First-principles data

B1 barium monosulfide was studied in PET-MAD-S 1.6+D3(BJ) (machine-learned potential) (remark: without LO-TO splitting), where its highest Γ-point phonon frequency equals 157 cm-1. Measurements on BaS (Fm-3m) find a highest zone-centre phonon of 150 cm⁻¹ (infrared reflection TO mode). Within DFT-PBE, BaPbTi₂O₆ (P4/mmm) is found to have an E_form of -2.68 eV per atom. Co₂WMoO₈ (P2) was studied in DFT-PBE, where its volume equals 11.0 A^3/atom. Fe₅Ni₃ (Cmmm) (+2.4% biaxial strain in the (100) plane, other dimensions held) was studied in optB88-vdW, where its net magnetization equals 1.63 μB/atom. In experiments on unstrained Fe0.625Ni0.375 (alloy), the saturation moment per atom is 1.914 μB (2 K, mean moment, mainly fcc). Ag₂ScAlO₄ (P3̄m1) was studied in SevenNet-0 (machine-learned potential), where its volume equals 12.8 A^3/atom. Within SevenNet-0 (machine-learned potential), BaLa₂Cu₂O₆ (I4/mmm) is found to have an elastic stiffness constant C11 of 185.9 GPa, an elastic stiffness constant C12 of 72.72 GPa, an elastic stiffness constant C13 of 78.18 GPa, an elastic stiffness constant C33 of 202.1 GPa and an elastic stiffness constant C44 of -46.92 GPa. yttrium monoaluminate (Imma) (+1.5% uniaxial strain along [001]) was studied in AM05, where its direction-averaged hole mass mh (harmonic mean) equals 0.964 mₑ. Ti5MoC6 (C2/m) was studied in DFT (LDA), where its average DOS within approximately ±0.4 eV of the Fermi level equals 0.285 states/eV per atom. Within SCAN, YSc (P6̄m2) (-1.2% biaxial strain in the (0001) plane) is found to have an average DOS within approximately ±0.2 eV of the Fermi level of 1.935 states/eV per atom, a mean carrier speed at the Fermi energy of 2.378 10⁵ m/s, a strain energy Es of 2.984 meV/atom and an average in-plane stress (tensile positive) of -1.273 GPa. In5GaP6 (P31m) was studied in DFT-PBEsol, where its elastic stiffness constant C13 equals 37.10 GPa, its elastic stiffness constant C33 equals 138.2 GPa, its elastic stiffness constant C44 equals 28.43 GPa, its Poisson's ratio (Voigt–Reuss–Hill average) equals 0.287, its HV (empirical estimate) equals 5.182 GPa and its longitudinal sound speed in the polycrystalline material equals 4.944 km s⁻¹. Zr₂Sn₃Se₁₀ (C2/m) (+3% biaxial strain in the (100) plane) was studied in DFT (LDA), where its average DOS within approximately ±0.4 eV of the Fermi level equals 0.296 states/eV per atom. trigonal Se (P3221) (+2.4% biaxial strain in the (0001) plane) was studied in PBE+D3(BJ), where its strain energy Es equals 2.174 meV/atom and its average in-plane stress (tensile positive) equals 0.623 GPa. Within DFT-PBE, barium hexafluorostannate (R3̄) is found to have a conduction-band effective mass of 0.75 mₑ. Within PBE+U, GdPt2Si2 (P4/nmm) is found to have a net magnetization of 1.47 μB/atom. vanadium(IV) carbide (Fm3̄m) (on the lattice of TiC) was studied in DFT-PBE, where its bulk modulus equals 179 GPa. Within PBE+U, Sr₄RuFeO₈ (Cmmm) is found to have an a-axis lattice constant of 5.593 Å, a length of lattice vector b of 12.65 Å and a lattice constant c of 5.595 Å. NaGaS₂ (P6̄m2) was studied in PBE+D3(BJ), where its average DOS within approximately ±0.2 eV of the Fermi level equals 0.610 states/eV per atom. CaSc₂Sn₂ (P4mm) was studied in PET-OMAD-S (machine-learned potential), where its min. optical phonon freq. at Γ (imag. as negative) equals 78.40 cm-1. Within PET-OMat-S (machine-learned potential), RuCuAl (F4̄3m) is found to have a min. optical phonon freq. at Γ (imag. as negative) of 207.5 cm-1. RuNiGeSi (P2₁) was studied in PET-OMat-S (machine-learned potential), where its volume equals 13.0 A^3/atom. B₄N₃As (Pmm2) (on the lattice of B4N3P) was studied in GFN1-xTB (tight binding), where its calculated min. direct gap equals 2.481 eV. Within MACE-MPA-0+D3(BJ) (machine-learned potential), CaSO4 (F-43m) is found to have a VRH shear modulus G of 4.42 GPa, a Young's modulus E in the Hill approximation of 12.83 GPa, an elastic stiffness constant C11 of 47.77 GPa, an elastic stiffness constant C12 of 43.02 GPa and an elastic stiffness constant C44 of 6.68 GPa. In experiments on CaSO4 (anhydrite, Cmcm), the shear modulus is 34 GPa and the Young's modulus is 79 GPa. Nb₂NiCo₃ (P6₃/mmc) was studied in DFT-PBEsol, where its average DOS within approximately ±0.4 eV of the Fermi level equals 1.494 states/eV per atom. Within LAK, MgZnO₂ (P4/mmm) (+3% biaxial strain in the (001) plane) is found to have a strain energy Es of 12.72 meV/atom and an average in-plane stress (tensile positive) of 7.228 GPa.